Simulation summary

HSEsol predicts that SbB<sub>7</sub>P<sub>6</sub>As<sub>2</sub> (P3m1, No. 156) has a theoretical E<sub>gap</sub> of 0.0 eV.
LDA predicts that sodium tantalate (Fd-3m, No. 227) has a theoretical E<sub>gap</sub> of 2.6 eV. When NaTaO3 (perovskite, Pnma) is measured, the band gap is 4.0 eV (powder, solid-state synthesis at 850 °C).
TPSS gives HfV<sub>2</sub>SiC<sub>4</sub> (P3m1, No. 156) (4 GPa) a theoretical E<sub>gap</sub> of 0.0 eV.
HSE12 gives the potassium silver oxide KAgO<sub>2</sub> (Pmmm, No. 47) a theoretical E<sub>gap</sub> of 2.8 eV.
HSEsol gives Pd<sub>3</sub>Ni<sub>3</sub>Ag<sub>2</sub>AuSn<sub>6</sub> (R3, No. 146) (under biaxial strain of -2% in the (10-10) plane) a theoretical E<sub>gap</sub> of 0.0 eV.
r2SCAN+SOC predicts that YLuAu<sub>6</sub> intermetallic (Pmm2, No. 25) (uniaxial [001] strain of +1.5%) has a theoretical E<sub>gap</sub> of 0.0 eV.
r2SCAN+SOC gives ordered Nb<sub>0.8</sub>Ta<sub>0.2</sub>C (I4/m, No. 87) a theoretical E<sub>gap</sub> of 0.0 eV.
r2SCAN+D3(BJ) gives C20H18 (C2) (+2.4% biaxial strain in the (001) plane) a theoretical E<sub>gap</sub> of 3.1 eV.
HISS predicts that Ga7P2Bi4Sb (R3m) has a theoretical E<sub>gap</sub> of 0.0 eV.
GW (G0W0 from r2SCAN) gives barium platinate (P6<sub>3</sub>22, No. 182) a theoretical E<sub>gap</sub> of 3.9 eV.
DSH predicts that ordered Mg<sub>0.5</sub>Zn<sub>0.5</sub>S<sub>0.25</sub>Te<sub>0.75</sub> (R3m, No. 160) has a theoretical E<sub>gap</sub> of 2.0 eV.
r²SCAN predicts that rosiaite-type lead metaantimonate (5 GPa) has a theoretical E<sub>gap</sub> of 2.4 eV. In the lab, PbSb2O6 (P-31m) shows an optical gap of 3.54 eV (taking the edge as indirect, at an unstated temperature, by diffuse reflectance, on a powder).